We ran r²SCAN on YVO3 (Pm-3m, No. 221) (remark: doubtful) and found that its maximum spin magnetic moment on a single atom is 1.688 μ_B. Measurements on YVO3 (low-temperature perovskite phase (below 75 K), Pnma) find an ordered moment of 1.72 μB (single crystal, for V, neutron diffraction magnetic refinement).
When WMo2ReS8 (P3m1, No. 156) (biaxial ε∥ = +2%, (0001) plane) is calculated with PBE+D3(BJ), the maximum spin magnetic moment on a single atom is 0.432 μ_B, the elastic strain energy is 7.626 meV atom⁻¹ and the average in-plane normal stress (+ tensile, − compressive) is 3.964 GPa.
We ran PBEsol on nickel oxide (R-3m, No. 166) ((11-20) plane strained biaxially by +2.4%, remaining dimensions unchanged) and found that its maximum spin magnetic moment on a single atom is 1.294 μ_B and its average in-plane normal stress (+ tensile, − compressive) is 10.54 GPa. Measurements on unstrained NiO (rhombohedral, R-3m) find an ordered moment of 2 μB (for Ni, neutron diffraction).
When Bi2RuFeO6 (R3, No. 146) is calculated with PBEsol, the maximum spin magnetic moment on a single atom is 3.599 μ_B.